Computed values

r2SCAN+U predicts that CuCo<sub>2</sub>O<sub>4</sub> in Imma (T = 300 K) has a frequency at which the normalised accumulated lattice thermal conductivity reaches 50% of 84 1/cm and a frequency at which the normalised accumulated lattice thermal conductivity reaches 90% of 211 1/cm. r2SCAN + spin-orbit coupling predicts that SrAu2O4 in I41/a has an intrinsic electron or hole concentration at 900 K of 1.1e+16 cm⁻³. r²SCAN predicts that 2H-SiC has an atomic volume of 10.3 Å³/atom. As measured, it has a volume of 10.34 Å³/atom (diffraction). r²SCAN gives YGaTeO<sub>6</sub> in P-31c (T = 300 K) an a-axis lattice thermal conductivity of 12 W m-1 K-1, a κ<sub>lat</sub> (b axis) of 12 W m-1 K-1 and a LTC along the c-axis of 9.2 W m-1 K-1.